Computed values

Task: estimate the revPBE result for the (110) facet of beta-LiPb (9.9 Å slab).
Answer: work function φ 3.62 eV

In experiments on In (I4/mmm), the work function is 4.12 eV.
Task: estimate the DFT (LDA) result for the (110) surface of In (Fm-3m) (9.8 Å film).
Answer: work function φ 4.09 eV

Task: estimate the DFT-r2SCAN result for the (010) facet of CHf2N (Pmmn) (9.2 Å slab).
Answer: work function φ 2.62 eV

When MoN (phase not stated) is measured, the work function is 5.33 eV (capacitor top electrode material).
Task: estimate the DFT-PBE result for the (11-20) facet of WC-type molybdenum mononitride (P-6m2) (7.2 Å slab).
Answer: work function φ 4.32 eV

Q: What does DFT-PBEsol give for the (11-20) facet of C3Hf4N (R-3m) (6.6 Å slab)?
A: The work function φ is 3.38 eV.

In experiments on TiSi2 (Fddd), the work function is 4 eV (approximate mid-value of reported values).
Q: What does DFT-PBE give for the (001) surface of C49 TiSi2 (Cmcm) (8.8 Å film)?
A: The work function φ is 4.51 eV.

Q: What does DFT-PBEsol give for the (110) facet of TaW3 (Fm-3m) (6.7 Å slab)?
A: The work function φ is 4.91 eV.

Task: estimate the DFT-r2SCAN result for the (11-20) surface of TaNbN2 (P-6m2) (4.4 Å film).
Answer: work function φ 4.08 eV

In experiments on the (10-10) surface of Ru (P63/mmc), the work function is 4.6 eV (single crystal, (10-10) face, recommended from several methods).
Q: What does DFT-PBEsol give for the (10-10) facet of elemental ruthenium (Ru) (7.0 Å slab)?
A: The work function φ is 4.95 eV.

In experiments on C (graphene, P63/mmc), the work function is 4.5 eV (monolayer, UPS).
Q: What does DFT-HSE06 give for a 2D sheet of graphite (carbon) (P6_3/mmc) (layer count 2)?
A: The work function φ is 4.31 eV.

As measured, Ti (hcp, P63/mmc) has a work function of 4.45 eV ((0001) face).
Q: What does DFT-PBE give for the (0001) facet of omega-phase titanium (4.7 Å slab)?
A: The work function φ is 3.98 eV.

Q: What does rev-vdW-DF2 give for the (110) facet of CsCl-type RhY (9.6 Å slab)?
A: The work function φ is 3.82 eV.

Q: What does DFT (LDA) give for a 2D sheet of SeTeZr (P3m1) (layer count 3)?
A: The work function φ is 5.15 eV.

Q: What does DFT (LDA) give for the (111) surface of Au3Zn (Pm-3m) (11.6 Å film)?
A: The work function φ is 5.25 eV.

Experiment gives PtSi (Pnma) a work function of 5.4 eV (approximate mid-value of reported values).
Q: What does DFT-PBE give for the (001) facet of orthorhombic platinum monosilicide (9.0 Å slab)?
A: The work function φ is 4.80 eV.

Q: What does DFT-PBE give for the (100) facet of nisbite (nickel diantimonide) (5.2 Å slab)?
A: The work function φ is 4.53 eV.

Task: estimate the DFT-PBEsol result for a sheet of InAlSTe2 (remark: doubtful).
Answer: work function φ 5.50 eV

Task: estimate the DFT-PBEsol result for the (100) facet of PbFCl-type samarium oxide chloride (3.9 Å slab).
Answer: work function φ 5.61 eV

Q: What does r²SCAN+SOC give for the (11-20) facet of C2PTa (R3m) (15.2 Å slab)?
A: The work function φ is 3.65 eV.

Task: estimate the DFT (LDA) result for a 2D sheet of As3I3Te2W4 (Pm) (number of layers: 1) (remark: doubtful).
Answer: work function φ 4.72 eV

Task: estimate the DFT-PBEsol result for the (100) surface of CoPtNi2Si4 (P21/m) (7.7 Å film).
Answer: work function φ 5.13 eV

Q: What does DFT-PBEsol give for the (001) facet of RhRu2 (C2/c) (10.6 Å slab)?
A: The work function φ is 5.25 eV.

Task: estimate the DFT (LDA) result for the (001) facet of perovskite O3TiY (Pnma) (5.2 Å slab).
Answer: work function φ 3.25 eV

Task: estimate the DFT-r2SCAN result for the (010) facet of ordered NiSi0.5Ge0.5 (Pmc2_1) (17.3 Å slab).
Answer: work function φ 4.38 eV

Task: estimate the DFT-PBE result for the (100) facet of AsFe2Ga (P2_1) (9.1 Å slab) (remark: doubtful).
Answer: work function φ 4.42 eV

Task: estimate the rVV10 result for an As atom occupying a S lattice site (AsS) in a sheet of GaSSeTl (11.1% As doping) (remark: doubtful).
Answer: work function φ 5.56 eV

In the lab, VO2 (P21/c) shows a work function of 4.81 eV.
Task: estimate the WC result for the (001) facet of rutile vanadium(IV) oxide (7.0 Å slab).
Answer: work function φ 4.35 eV

Task: estimate the DFT (LDA) result for the (110) facet of Al2CuNi (P4/mmm) (6.2 Å slab).
Answer: work function φ 4.95 eV

Task: estimate the DFT-PBEsol result for a (001) surface slab of manganese monoselenide (MnSe) (about 8 Å thick, with iron in place of the outermost manganese).
Answer: work function φ 4.46 eV

Q: What does r²SCAN+SOC give for the (010) surface of MoAg (P21/m) (10.2 Å film)?
A: The work function φ is 4.49 eV.

Q: What does PW91 give for the (010) facet of GaIn2 (Fmmm) (7.2 Å slab)?
A: The work function φ is 3.89 eV.

Task: estimate the DFT (LDA) result for the (100) facet of CGe2Si3 (I-4m2) (5.4 Å slab).
Answer: work function φ 5.03 eV